Calculated properties

the Hubbard-I limit (on PBEsol, with multiplets scaled to measurement) run on CeOsSi (space group P4/nmm) finished: f-ion oxidation state (Hubbard-I) = 3, VB → f electron transfer energy in the Hubbard-I limit = 3.9 eV